MACE-MPA-0 (machine-learned potential) predicts that RuIn$_3$ (P4$_2$/mnm) ([100] axis strained uniaxially by -2.4%) has an energy relative to the unstrained cell of 4.774 meV/atom and a uniaxial stress, positive in tension of -2.738 GPa. TM predicts that Ta$_5$VPt$_2$ (P$\bar{4}$m2) (antiferromagnetic order between adjacent (100) planes) has a density of states within about 0.4 eV of the Fermi level of 1.015 states/eV per atom and a largest spin moment on one atom of 0.470 μB. HSE06+D3(BJ) gives PdGeSe$_4$ (P2/m) (remark: doubtful) a computed band gap of 0.31 eV. DFT (r2SCAN) gives Ba$_5$SrTi$_4$O$_{14}$ (Amm2) ([001] axis strained uniaxially by -0.5%) a lattice constant a of 5.654 Å, a lattice constant b of 5.654 Å, a lattice constant c of 21.06 Å, a density of 5.868 g/cm³, a mean distance to the nearest neighbour of 2.160 Å and a shortest distance from Sr to its first shell of neighbours of 2.639 Å. MVS gives PuRu2Si2 (Fmmm) (+1.2% biaxial strain in the (001) plane) (remark: not the ground state) a net magnetic moment of 0.00 μB per atom. DFT (r2SCAN) predicts that VPd$_5$As (P4/mmm) has a lowest optical phonon at the zone centre (negative if imaginary) of 91.53 cm⁻¹. DFT (PBEsol) gives KGe$_6$ (Cmcm) a density of states within about 0.4 eV of the Fermi level of 0.321 states/eV per atom. PET-OMat-S (machine-learned potential) gives HgIn$_4$Sb$_4$S (R3m) a formation energy of -0.12 eV per atom. r²SCAN+rVV10 predicts that In$_3$AlN$_3$Sb (P3m1) has a density of states within about 0.2 eV of the Fermi level of 0.181 states/eV per atom. hybrid DFT (HSE06) predicts that ZnV2O6 (C2) (-3% uniaxial strain along [100], other dimensions held) has a computed band gap of 4.13 eV. Experimentally, ZnV2O6 (C2) has an optical gap of 2.09 eV (from a Tauc plot for an indirect gap, at an unstated temperature, by diffuse reflectance, on a powder). DFT (LDA) predicts that MgTaCo$_2$ (Fm$\bar{3}$m) (constrained to the MgZrCo$_2$ lattice) has a density of states within about 0.2 eV of the Fermi level of 0.800 states/eV per atom, a mean Fermi velocity of 2.854 10⁵ m/s, a spin polarisation near the Fermi level of 21.13 % and a largest spin moment on one atom of 0.382 μB. SCAN+rVV10 predicts that Ba$_2$CuO$_3$ (Immm) ([010] axis strained uniaxially by -1.2%) has a density of states within about 0.2 eV of the Fermi level of 0.115 states/eV per atom.